Task: estimate the GGA-PBEsol result for BaAg$_{2}$HfS$_{4}$ (space group I222).
Answer: volume 24.0 Å³/atom

Q: What does GGA-PBEsol give for Cu$_{2}$Se (space group Pn$\bar{3}$m)?
A: The volume is 22.7 Å³/atom.
In experiments on Cu2Se (F-43m), the volume is 16.60 Å³/atom (diffraction).

Task: estimate the HSE result for Y$_{4}$CS$_{3}$ (space group I4/mmm).
Answer: volume 20.0 Å³/atom

Q: What does GGA-PBEsol give for CaP2N4 (space group Cc)?
A: The volume is 11.6 Å³/atom.

Task: estimate the r²SCAN+rVV10 result for NiPbO$_{3}$ (space group R$\bar{3}$).
Answer: volume 14.2 Å³/atom

Q: What does PET-OMat-S (machine-learned potential) give for InB2P2Sb (space group P3m1)?
A: The volume is 18.4 Å³/atom.

Q: What does GAM give for Ag$_{5}$Zn (space group Pmmm)?
A: The volume is 18.6 Å³/atom.

Q: What does HSE give for CsZnInBr$_{5}$Cl (space group P1)?
A: The volume is 36.9 Å³/atom.

Task: estimate the r²SCAN result for Sc$_{2}$MoB$_{6}$ (space group P6/mmm).
Answer: volume 9.3 Å³/atom

Task: estimate the vdW-DF3-opt1 result for ordered Mg$_{0.25}$Zn$_{0.75}$Te (space group Pm).
Answer: volume 29.1 Å³/atom

Task: estimate the GGA-PBEsol result for BaEu$_{4}$Sc (space group P4/mmm).
Answer: volume 37.6 Å³/atom

Q: What does GGA-PBEsol give for LaAuZnGa2 (space group I-4m2)?
A: The volume is 19.6 Å³/atom.

Task: estimate the r²SCAN result for V2CSn MAX phase (space group P63/mmc).
Answer: volume 13.5 Å³/atom

Task: estimate the HSE result for Si2CGe (space group Pmn21) (+2.4% uniaxial strain along [010]).
Answer: volume 14.8 Å³/atom

Q: What does GGA-PBEsol give for In (space group Cmcm)?
A: The volume is 25.8 Å³/atom.
Experiment gives In (I4/mmm) a volume of 25.49 Å³/atom (diffraction).

Q: What does MS-PBEl give for Sr2AgO4 (space group I4/mmm)?
A: The volume is 14.9 Å³/atom.

Task: estimate the GGA-PBEsol result for PbMg2HgTe4 (space group P2/m).
Answer: volume 28.3 Å³/atom

Q: What does HSE12 give for LaPt$_{2}$ZnAg (space group F222)?
A: The volume is 20.3 Å³/atom.

Task: estimate the r²SCAN+D3(BJ)-ATM result for Ti$_{4}$Bi$_{2}$Sb$_{5}$As (space group Amm2) (biaxial ε$_{∥}$ = -2.4%, (010) plane).
Answer: volume 20.7 Å³/atom

Q: What does SCAN+rVV10 give for Mg3ZnO4 (space group Pmmm) (at 16 GPa)?
A: The volume is 8.6 Å³/atom.

Q: What does vdW-DF3-opt1 give for Ge4AsP3 (space group I4mm) (at 3 GPa)?
A: The volume is 17.8 Å³/atom.

Task: estimate the CAM-B3LYP result for LaFeF6 (space group Fm-3m) (+0.8% biaxial strain in the (110) plane).
Answer: volume 19.6 Å³/atom

Task: estimate the r²SCAN result for scheelite LuNbO$_{4}$ (space group I4$_{1}$/a).
Answer: volume 11.9 Å³/atom

Q: What does SG4 give for NiAlP (space group F$\bar{4}$3m)?
A: The volume is 13.3 Å³/atom.